Computed values

| Formula | Symmetry | Case | Functional | Remark | Result | measured |
|---|---|---|---|---|---|---|
| Cr$_3$Ge | Pm-3n | (111) biaxial strain, ε$_∥$ = -4.5%, ε$_⊥$ = 0 | PET-OMAD-S (machine-learned potential) | - | elastic strain energy 91.99 meV atom⁻¹; direction-averaged in-plane stress σ$_{ip}$ (positive for tension) -31.89 GPa | - |
| CrAsS$_2$ | C2/m | fixed CrSbS$_2$ cell | PBEsol | doubtful: it relaxed to a cell whose proportions differ from the given one's by over 8% | calculated energy gap 0.00 eV | - |
| PuRu | Pm-3m | uniaxially strained by +1.6% along [110] | PBEsol+SOC | doubtful | calculated energy gap 0.00 eV | - |
| AgInSn | F-43m | - | PET-OMat-S (machine-learned potential) | - | Voigt–Reuss–Hill shear modulus 10.03 GPa; modulus of elasticity (Hill average) 28.14 GPa; c$_{11}$ 56.38 GPa; c$_{12}$ 44.14 GPa; c$_{44}$ 13.96 GPa; Voigt-Reuss-Hill Poisson ratio ν$_{VRH}$ 0.403 | - |
| ordered Ta$_{0.75}$Nb$_{0.25}$FeCoGa | P-43m | +1.5% (111) biaxial strain | PBEsol | doubtful | elastic strain energy 7.199 meV atom⁻¹ | - |
| CdTe | Pm-3m | - | r²SCAN | - | volume per atom 26.8 Å^3/atom | CdTe (F-43m): volume = 34.01 Å³/atom (diffraction) |
| AuAg$_4$In | Cmmm | - | r²SCAN+rVV10 | - | DOS near E$_F$ (about ±0.2 eV) 0.269 states/eV per atom | - |
| černýite (CCdTS) | - | uniaxial [100] strain of +1%, laterally clamped | PBEsol | - | elastic strain energy 0.503 meV atom⁻¹; uniaxial stress (tension positive) 0.940 GPa | - |
| Hf$_3$CoNi$_2$Si$_3$ | P3m1 | uniaxially strained by +4.5% along [0001] | HSE06 | - | calculated energy gap 0.00 eV | - |
| CuAlS2 | P42/m | - | HSE06 | - | calculated energy gap 4.36 eV | CuAlS2 (chalcopyrite): band gap = 3.5 eV (approximate) |
| AgGaSO | Pc | P1 order with 50% unlike pairs | PBEsol | - | strong optical absorption onset E$_{onset}$ at 10 μm⁻¹ 2.370 eV; reflectance at 589 nm 23.80 %; real refractive index (589 nm) 2.876; real refractive index (193 nm) 2.179; absorption index k at 193 nm 1.444 | - |
| UIr$_3$B$_2$ | P6/mmm | uniaxially strained by +1.5% along [0001] | PBEsol+SOC | - | net magnetic moment μ 0.25 μ_B/atom | - |
| ordered Ta$_{0.25}$Nb$_{0.75}$As$_{0.5}$P$_{0.5}$ | Cm | (001) biaxial strain, ε$_∥$ = +2.25%, ε$_⊥$ = 0 | PET-OMat-S+D3(BJ) (machine-learned potential) | - | elastic strain energy 21.04 meV atom⁻¹; direction-averaged in-plane stress σ$_{ip}$ (positive for tension) 8.633 GPa | - |
| NbO$_2$ (niobium(IV) oxide) | Fmm2 | - | r²SCAN+D3(BJ) | - | volume per atom 12.5 Å^3/atom | NbO2 (I41/a): volume = 11.69 Å³/atom (diffraction) |
| CeSi2 | I41/amd | on the lattice of PuSi2 | optB88-vdW+SOC | - | DOS near E$_F$ (about ±0.2 eV) 1.608 states/eV per atom | - |
| AgAu$_4$InSn$_2$ | Pmm2 | - | PET-MAD-S 1.6 (machine-learned potential) | doubtful: it relaxed to a cell whose proportions differ from the given one's by over 8%; without LO-TO splitting | highest phonon wavenumber at q = 0 (without LO–TO splitting) 153 cm⁻¹ | - |
| C$_{15}$H$_{10}$O$_2$ | P-1 | at a pressure of 4.5 GPa | GW (G0W0@PBEsol) | - | calculated lowest direct bandgap 2.927 eV | - |
| LaNi$_2$AsN | Cmcm | shear strain of +3% between the [001] and [010] directions | LAK | - | DOS near E$_F$ (about ±0.2 eV) 0.647 states/eV per atom | - |
| NbRuCoPt | Pmmm | +1.5% (001) biaxial strain | HSE06 | - | DOS near E$_F$ (about ±0.2 eV) 0.272 states/eV per atom; average Fermi velocity 6.759 10⁵ m/s | - |
| Ba$_2$SiO$_4$ (dibarium silicate) | P2$_1$/m | -3.6% (100) biaxial strain | HSE06 | - | maximum first-shell bond length around silicon 1.640 angstrom; strain perpendicular to the (100) plane 3.483 % | - |
| MgZn$_5$Se$_2$Te$_4$ | P3m1 | uniaxially strained by +0.75% along [1-100] | HSE06 | - | calculated energy gap 1.64 eV | - |
| MgCr3VTe8 | R3m | - | PBEsol | - | volume per atom 25.9 Å^3/atom | - |
| Al$_5$N$_3$As$_2$ | I4/mmm | - | PBEsol | - | DOS near E$_F$ (about ±0.2 eV) 0.170 states/eV per atom | - |
| LaBiO$_3$ | P-3m1 | - | PBEsol | - | calculated energy gap 2.39 eV | - |